With rev-vdW-DF2, we obtain for η-TiNi3 in P63/mmc, hexagonal an elastic constant C33 of 375 GPa, an elastic constant C44 of 87.2 GPa and an elastic constant C66 of 106 GPa.

Calculations on hcp Tl with PBE+D3 yield an elastic constant C33 of 55.4 GPa, an elastic constant C44 of 9.1 GPa and an elastic constant C66 of 4.9 GPa. Experimentally, Tl (P63/mmc) has a C33 of 52.8 GPa (hexagonal, single crystal, 298 K, adiabatic), a C44 of 7.3 GPa (hexagonal, single crystal, 298 K, adiabatic) and a C66 of 2.7 GPa (hcp, 300 K).

Calculations on CuMnO2 in C2/m with PBE0 yield an elastic constant C33 of 387 GPa, an elastic constant C44 of 28.0 GPa and an elastic constant C66 of 48.7 GPa.

Calculations on KCl with RPBE yield an elastic constant C33 of 26.4 GPa, an elastic constant C44 of 6.6 GPa and an elastic constant C66 of 6.6 GPa. As measured, KCl (Fm-3m) has a C44 of 6.29 GPa (single crystal, 300 K).

With PBE0, we obtain for rocksalt SrTe in Fm-3m, cubic an elastic constant C33 of 80.1 GPa, an elastic constant C44 of 16.0 GPa and an elastic constant C66 of 16.0 GPa.

Calculations on stibnite-type Bi2S3 with DFT-PBEsol yield an elastic constant C33 of 70.7 GPa, an elastic constant C44 of 33.9 GPa and an elastic constant C66 of 10.6 GPa.

Calculations on hcp Co with DFT-PBE yield an elastic constant C33 of 410 GPa, an elastic constant C44 of 95.6 GPa and an elastic constant C66 of 95.5 GPa. In experiments on it, the C33 is 358 GPa (hexagonal, 298 K), the C44 is 75.5 GPa (hcp, single crystal) and the C66 is 71 GPa (single crystal, ultrasound).

Calculations on MnWO4 in P2/c, monoclinic with r²SCANh yield an elastic constant C33 of 280 GPa, an elastic constant C44 of 65.8 GPa and an elastic constant C66 of 34.2 GPa.

With r²SCAN+rVV10, we obtain for delafossite AgGaO2 in R-3m, rhombohedral an elastic constant C33 of 465 GPa, an elastic constant C44 of 12.2 GPa and an elastic constant C66 of 85.3 GPa.

Calculations on ZnWO4 in P2/c, monoclinic with rVV10 yield an elastic constant C33 of 269 GPa, an elastic constant C44 of 62.9 GPa and an elastic constant C66 of 23.5 GPa.

With revPBE, we obtain for CsCl-type CsBr in Pm-3m an elastic constant C33 of 22.3 GPa, an elastic constant C44 of 1.8 GPa and an elastic constant C66 of 1.8 GPa. When it is measured, the C44 is 7.6 GPa (CsCl type, single crystal, 286 K).

With BEEF-vdW, we obtain for CuCrO2 in R-3m an elastic constant C33 of 409 GPa, an elastic constant C44 of 30.9 GPa and an elastic constant C66 of 66.5 GPa. When CuCrO2 (R-3m) is measured, the C33 is 470 GPa (experimental value quoted from Aktas et al.).

With HSEsol, we obtain for alpha-WB in I41/amd an elastic constant C33 of 666 GPa, an elastic constant C44 of 262 GPa and an elastic constant C66 of 293 GPa.

With PBE+D3, we obtain for α-Dy an elastic constant C33 of 88.9 GPa, an elastic constant C44 of 25.0 GPa and an elastic constant C66 of 26.4 GPa. Experiment gives it a C33 of 78.7 GPa (hcp, single crystal, 298 K), a C44 of 24.3 GPa (single crystal) and a C66 of 26.4 GPa (hexagonal, single crystal, 4.2 K).

Calculations on MnAl2O4 spinel in Fd-3m, cubic with PBE+D3 (remark: D3 may have made this false) yield an elastic constant C33 of 262 GPa, an elastic constant C44 of 90.7 GPa and an elastic constant C66 of 90.7 GPa. In experiments on it, the C44 is 124.9 GPa (single crystal, Brillouin scattering).

With HSE06+D3, we obtain for hexagonal LuMnO3 in P63cm, hexagonal an elastic constant C33 of 377 GPa, an elastic constant C44 of 111 GPa and an elastic constant C66 of 60.1 GPa.

With PBE+D3, we obtain for wurtzite ZnS in P63mc an elastic constant C33 of 147 GPa, an elastic constant C44 of 27.2 GPa and an elastic constant C66 of 31.9 GPa. Experimentally, it has a C33 of 138 GPa (single crystal, ultrasonic), a C44 of 28.6 GPa and a C66 of 32.4 GPa.

With PBE0, we obtain for Ca4GdO(BO3)3 in Cm, monoclinic an elastic constant C33 of 166 GPa, an elastic constant C44 of 31.9 GPa and an elastic constant C66 of 53.4 GPa.

With vdW-DF3-opt2, we obtain for MnV2O4 in Fd-3m an elastic constant C33 of 229 GPa, an elastic constant C44 of 43.0 GPa and an elastic constant C66 of 43.0 GPa.

Calculations on B1 BaSe with HSE06+D3 yield an elastic constant C33 of 104 GPa, an elastic constant C44 of 15.6 GPa and an elastic constant C66 of 15.6 GPa.

Calculations on orthorhombic K2SO4 with DFT (LDA) yield an elastic constant C33 of 72.5 GPa, an elastic constant C44 of 13.5 GPa and an elastic constant C66 of 23.2 GPa.

Calculations on YGG (Y3Ga5O12) with revTPSS yield an elastic constant C33 of 267 GPa, an elastic constant C44 of 85.3 GPa and an elastic constant C66 of 85.3 GPa. Measurements on it find a C44 of 95.5 GPa (garnet).

With rev-vdW-DF2, we obtain for vaesite (NiS2) an elastic constant C33 of 156 GPa, an elastic constant C44 of 56.2 GPa and an elastic constant C66 of 56.2 GPa.

With vdW-DF-cx, we obtain for Nb an elastic constant C33 of 261 GPa, an elastic constant C44 of 15.1 GPa and an elastic constant C66 of 15.1 GPa. Measurements on it find a C44 of 28.2 GPa (single crystal).